Simulation summary

antiperovskite Ca$_3$SnO [Pm$\bar{3}$m] / HSE06 / computed E$_g$ 0.41 eV
CuCd$_2$GaS$_4$ [Cm] / HSE06 / computed E$_g$ 1.11 eV
Pb$_8$Te [I4/mmm], (001) slab, 10.0 Å film / LDA (remark: doubtful: it includes the strain energy of another functional's geometry) / specific surface energy 0.41 J/m2
Pb2ZrTiO6 [P4mm], neutral Li interstitial, 30-atom cell, from the pure elements / r2SCAN / defect formation enthalpy ΔH$_f$ -0.20 eV
oP10-FeB$_4$ / PET-OMat-S (machine-learned potential) / mean atomic volume 7.2 A^3/atom [expt.: volume 7.28 Å³/atom (diffraction)]
Mo$_2$As$_3$P [P1] / TASK / density of states N(E) averaged over approximately E$_F$ ± 0.4 eV 0.187 states/eV per atom
alpha-NiMoO$_4$, substitutional Sb impurity at the Ni site (Sb$_\text{Ni}$) (site 2 of 2), 1 in 4 / PBEsol / energy of substitution 0.76 eV
SrAl2O4 [P63], P substituting for O (site 2 of 4), 1 in 24 / PBEsol / total spin moment per cell 1 μ_B / maximum spin magnetic moment on a single atom 0.392 μ_B
Sc4AgZnGa2 [R-3m], neutral Ga vacancy, 32-atom cell / r2SCAN / density of states N(E) averaged over approximately E$_F$ ± 0.4 eV 0.753 states/eV per atom
Ti$_3$NbSi$_2$ [Fmm2] / mBEEF / mean atomic volume 15.4 A^3/atom
Hf2Ge [I4/mcm] / HSE06 / density of states N(E) averaged over approximately E$_F$ ± 0.4 eV 0.263 states/eV per atom
Cs$_4$MgAs$_2$ [R$\bar{3}$m] / PET-OMAD-S+D3(BJ) (machine-learned potential) / mean atomic volume 43.7 A^3/atom
HfTi$_3$C$_2$ [P6$_3$/mmc], neutral N interstitial (N$_\text{i}$), 48-atom cell / HISS / density of states N(E) averaged over approximately E$_F$ ± 0.4 eV 0.370 states/eV per atom
15R-SiC, substitutional Te impurity at the Si site (Te$_\text{Si}$) (site 4 of 5), 1 in 35 / AM05 (remark: doubtful: it includes the strain energy of another functional's geometry) / energy of substitution 6.86 eV
Ba$_2$ScPd$_4$Sb$_3$ [C222], substitutional Sr impurity at the Ba site (Sr$_\text{Ba}$), 1 in 6 / OFR2 / density of states N(E) averaged over approximately E$_F$ ± 0.4 eV 0.560 states/eV per atom
Y2Se3 [C2/m], neutral Se vacancy (site 2 of 2), 30-atom cell / HSE06 (remark: doubtful: the moment doesn't fit the electron count, so bands are partly filled on this k-mesh) / computed largest energy gap near the Fermi level 1.134 eV / computed E$_{LUMO}$ − E$_{HOMO}$ 0.000 eV / total spin moment per cell 0.500 μ_B / maximum spin magnetic moment on a single atom 0.049 μ_B
SiO$_2$ [Ibam], substitutional Re impurity at the Si site (Re$_\text{Si}$) (site 1 of 2), 1 in 12 / PBEsol (remark: doubtful: two programs disagree under PBEsol) / maximum spin magnetic moment on a single atom 0.491 μ_B
VCr5 [Cmmm] / PBEsol (remark: without LO-TO splitting) / highest phonon wavenumber at q = 0 (without LO–TO splitting) 353 cm^-1
CaAg$_2$TeSe$_4$ [Imma], (110) slab, 11.3 Å film / r2SCAN / specific surface energy 0.27 J/m2
pyrite-type PbO$_2$, substitutional Co impurity at the Pb site (Co$_\text{Pb}$), 1 in 8 / r2SCAN (remark: doubtful) / total spin moment per cell 1.031 μ_B / maximum spin magnetic moment on a single atom 0.805 μ_B
In5AlNP5 [Cm], neutral In vacancy (site 1 of 5), 24-atom cell / r²SCAN+D4 (remark: doubtful: the moment doesn't fit the electron count, so bands are partly filled on this k-mesh) / total spin moment per cell 2.444 μ_B / maximum spin magnetic moment on a single atom 0.678 μ_B
Cu$_3$InSe$_4$ [I$\bar{4}$2m] / r²SCAN+D4 / computed E$_g$ 0.00 eV
ordered In$_{0.25}$Ga$_{0.25}$Al$_{0.5}$P [No. 121], (100) surface, 13.9 Å thick film / PBEsol / valence band maximum below the vacuum level 5.40 eV
Pt7Ni [Fm-3m], Ag substituting for Ni, 1 in 4 / r2SCAN (remark: doubtful) / relative variation of the volume per atom 1.034 %